First-principles data

Q: What does PBEsol give for ordered Sc$_{0.5}$In$_{0.5}$N [R$\bar{3}$m, rhombohedral] (+3.6% biaxial strain in the (0001) plane)?
A: The strain normal to the (0001) plane is -2.027 %.

Task: estimate the PW91 result for In2GaAlSe6 [P-6m2] (at 1.5 GPa).
Answer: volume 24.8 Å³/atom

Task: estimate the PBEsol result for MgIn$_{3}$ [P4/mmm, tetragonal] (started as P4/mmm).
Answer: density of states within about 0.2 eV of the Fermi level 0.468 states/eV per atom

When BaSrTi2O6 (alloy, Pm-3m) is measured, the smallest direct gap is 3.96 eV (film, optical transmittance).
Q: What does PBEsol give for BST 50/50 (BaSrTi$_{2}$O$_{6}$) [Pm, monoclinic] (-1.6% biaxial strain in the (100) plane)?
A: The calculated smallest direct gap is 2.353 eV.

Task: estimate the LDA result for ordered Ge$_{0.5}$Si$_{0.5}$O$_{2}$ [Pc, monoclinic] (+3% biaxial strain in the (001) plane).
Answer: longest distance from Si to its first shell of neighbours 1.625 Å and strain normal to the (001) plane -0.524 %

In experiments on unstrained MoN (hexagonal), the density is 9.18 g/cm³ (theoretical density).
Task: estimate the PBEsol result for NiAs-type molybdenum mononitride [P6$_{3}$/mmc, hexagonal] (+0.75% uniaxial strain along [1-100]).
Answer: lattice constant a 2.843 Å, lattice constant c 5.626 Å, density 9.320 g/cm³, mean distance to the nearest neighbour 2.158 Å, shortest distance from Mo to its first shell of neighbours 2.158 Å and longest distance from Mo to its first shell of neighbours 2.160 Å

Q: What does LDA give for ordered Zr$_{0.25}$Hf$_{0.75}$Si [Pm, monoclinic] (on the lattice of ZrTi3Si4)?
A: The density of states within about 0.2 eV of the Fermi level is 0.215 states/eV per atom.

Task: estimate the PBEsol result for A15 V$_{3}$Co (remark: doubtful).
Answer: density of states within about 0.2 eV of the Fermi level 0.750 states/eV per atom

Q: What does PBE+U give for SrMgMnF$_{6}$ [P$\bar{3}$1c, trigonal]?
A: The lattice constant a is 5.471 Å and the lattice constant c is 10.41 Å.

Q: What does PBE give for Mg$_{3}$ScAg$_{4}$ [P4/mmm, tetragonal] (P4/mmm order with 50% unlike pairs)?
A: The density is 5.997 g/cm³ and the mean distance to the nearest neighbour is 2.906 Å.

Q: What does PBEsol give for BaFe2HfO6 [P4/mmm]?
A: The density is 8.307 g/cm³, the mean distance to the nearest neighbour is 2.008 Å, the lattice constant a is 3.746 Å, the lattice constant c is 7.458 Å and the mean distance from the Hf site to its 12 nearest neighbours is 2.485 Å.

Task: estimate the RPBE+U result for delafossite CuTaN2 [R-3m] (-0.8% biaxial strain in the (10-10) plane).
Answer: hole mass (harmonic mean over directions) 0.322 m_e

Experimentally, unstrained ZrO2 (P42/nmc) has a volume of 11.16 Å³/atom (diffraction).
Q: What does PET-MAD-S 1.6 (machine-learned potential) give for ZrO2 [P42/nmc] (+3% biaxial strain in the (001) plane)?
A: The volume is 11.9 Å³/atom.

Q: What does r2SCAN give for Ti3Pt3Ge2Si [C222]?
A: The mean electron effective mass is 0.59 m_e.

Task: estimate the LDA result for CoNiGeSi [Pm, monoclinic].
Answer: formation energy -0.51 eV/atom

Q: What does GFN1-xTB (tight binding) give for ordered Sn$_{0.25}$Ge$_{0.75}$ [P$\bar{4}$m2, tetragonal]?
A: The elastic constant C44 is 32.04 GPa, the Poisson's ratio (Hill average) is 0.328, the Vickers hardness (empirical estimate) is 4.048 GPa, the longitudinal speed of sound in a polycrystal is 4.418 km/s, the transverse speed of sound in a polycrystal is 2.236 km/s and the elastic Debye temperature is 251.7 K.

Task: estimate the PET-MAD-S 1.6 (machine-learned potential) result for rock-salt silver monochloride [Fm$\bar{3}$m, cubic] (-1.5% uniaxial strain along [001]).
Answer: energy relative to the unstrained cell 0.508 meV/atom and uniaxial stress, positive in tension -0.572 GPa

Task: estimate the GW (G0W0@PBE) result for BaPbTi$_{2}$O$_{6}$ [Pmm2, orthorhombic].
Answer: calculated band gap 3.71 eV

Task: estimate the PBE+U result for Cs$_{3}$CoZn$_{2}$F$_{9}$ [P6$_{3}$/mmc, hexagonal].
Answer: lattice constant a 6.188 Å and lattice constant c 14.91 Å

Q: What does PET-MAD-S 1.6+D3(BJ) (machine-learned potential) give for defect chalcopyrite zinc indium selenide?
A: The formation energy is -0.75 eV/atom.

Q: What does LDA give for V$_{2}$WMoS$_{8}$ [P$\bar{6}$m2, hexagonal] (+1.5% biaxial strain in the (0001) plane) (remark: doubtful)?
A: The volume is 16.7 Å³/atom.

Q: What does PBE give for a freestanding sheet of tantalum(IV) telluride (TaTe$_{2}$)?
A: The work function is 4.82 eV.

Task: estimate the rSCAN result for a freestanding sheet of NiSnO$_{2}$Cl$_{2}$ (+1.5% uniaxial strain along a shortest lattice vector, other dimensions held).
Answer: net magnetic moment 0.33 μB/atom

In the lab, Na0.5K0.5NbO3 (alloy, Amm2) shows a density of 4.46 g/cm³ (ceramic, hot pressed, 98.9% dense).
Task: estimate the PBE result for NKN (KNaNb$_{2}$O$_{6}$) [R3, rhombohedral].
Answer: lattice constant a 5.449 Å, lattice constant c 16.89 Å, density 3.944 g/cm³ and mean distance to the nearest neighbour 2.034 Å